Simulation summary

GeSi2C2Sn (P3m1), (11-20) surface, 7.0 Å film; DFT-PBE (remark: doubtful: it includes the strain energy of another functional's geometry); E_surf: 0.9 J m⁻²
monoclinic C₃NbTa₃ (Cm, No. 8); DFT (r2SCAN); volume: 12 Å^3/atom
(0001) hexagonal Hg₃Li surface (P6₃/mmc, No. 194), 7.2 Å thick film; DFT (r2SCAN); separation of the film's two opposite outermost atomic planes: 5.166 Å
(110) cubic AlIrMnTa surface (F-43m, No. 216), 8.5 Å thick film; DFT (LDA) (remark: doubtful); average distance from each atom to its closest neighbor: 2.528 Å; separation of the film's two opposite outermost atomic planes: 6.668 Å; shortest interatomic contact: 2.456 Å
rock-salt YN (Fm-3m); MACE-MPA-0 (machine-learned potential); volume: 15 Å^3/atom [experiment: volume = 14.65 Å³/atom (diffraction)]
europous oxide, (110)-oriented film, ~9 Å thick, outermost Eu replaced by Y; DFT (r2SCAN); calculated band gap: 0.0 eV
gamma-YPS (P2₁/c, No. 14); revTPSS; calculated band gap: 5.1 eV
triclinic K₂Li₈NbO₁₀Ta (P1, No. 1); vdW-DF2 (remark: doubtful: it includes the strain energy of another functional's geometry); formation energy per atom: -2.6 eV per atom
stishovite (SiO2) (P42/mnm), (100) surface, 10.5 Å film; HSE06@PBE; E_vac − E_VBM: 10.0 eV [experiment: SiO2 (amorphous): ionisation energy = 9.4 eV]
(11-20) hexagonal ClNTi₂ surface (P-6m2, No. 187), 7.5 Å thick film; DFT (LDA) (remark: doubtful: it includes the strain energy of another functional's geometry); E_surf: 1.5 J m⁻²
CuO (P42/mmc); optB86b-vdW; calculated band gap: 0.0 eV
(010) orthorhombic ordered Mg₀.₆Zn₀.₄O surface (Immm, No. 71), 4.2 Å thick film; DFT-PBEsol; E_vac − E_VBM: 5.2 eV